{"compound": "InGa3Sb3As", "space_group": "Cm, no. 8", "method": "LDA", "formation enthalpy [eV/atom]": -0.16}
{"compound": "NiZn4", "space_group": "I4/mmm, no. 139", "method": "PBEsol", "formation enthalpy [eV/atom]": 0.14}
{"compound": "Cs3CdBr5", "space_group": "I4/mcm, no. 140", "method": "SevenNet-0 (machine-learned potential)", "formation enthalpy [eV/atom]": -1.63}
{"compound": "AgCu3Ru2S6", "space_group": "C2/m, no. 12", "method": "PBE", "formation enthalpy [eV/atom]": -0.11}
{"compound": "tetragonal BaTiO3", "experiment": "formation enthalpy = -1660 kJ/mol (298 K, Barin's thermochemical tables)", "method": "MACE-MPA-0 (machine-learned potential)", "formation enthalpy [eV/atom]": -3.23}
{"compound": "SrPbHf2O6", "space_group": "I4mm, no. 107", "method": "MACE-MPA-0 (machine-learned potential)", "formation enthalpy [eV/atom]": -3.13}
{"compound": "Ti2RuSeS2", "space_group": "C2, no. 5", "method": "PBE", "remark": "doubtful: it includes the strain energy of another functional's geometry", "formation enthalpy [eV/atom]": -0.83}
{"compound": "ReMoSe4", "space_group": "P-6m2, no. 187", "method": "SevenNet-l3i5 (machine-learned potential)", "remark": "doubtful: it includes the strain energy of another functional's geometry", "formation enthalpy [eV/atom]": -0.37}